Calculated properties

| formula | space group | case | functional | remark | result | lab value |
|---|---|---|---|---|---|---|
| alpha-cristobalite silicon dioxide | P4$_{1}$2$_{1}$2 | neutral point defect V$_{O}$, 24 atoms/cell | HSE06 | - | calculated widest gap near the Fermi level 7.117 eV; calculated gap between filled and empty levels 7.117 eV | SiO2 (P3221): optical gap 8.5 eV (the onset of absorption, not the exciton's peak, at 80 K, by optical absorption, on a single crystal) |
| Ta$_{2}$GeO$_{6}$ | Cc | - | HSE06 | - | calculated widest gap near the Fermi level 3.333 eV; calculated gap between filled and empty levels 3.333 eV | - |
| ordered Sc$_{0.5}$In$_{0.375}$Al$_{0.125}$N | Pmm2 | neutral point defect V$_{N}$ (site 3 of 6), 32 atoms/cell | SCAN0 | doubtful | calculated widest gap near the Fermi level 0.746 eV; net spin moment of the cell 0.500 μB; largest spin moment on one atom 0.105 μB | - |
| Cd$_{3}$Zn$_{4}$Te$_{7}$ | R3m | neutral point defect V$_{Te}$ (site 6 of 7), 42 atoms/cell | HSE06 | - | calculated widest gap near the Fermi level 1.674 eV; calculated gap between filled and empty levels 1.674 eV | - |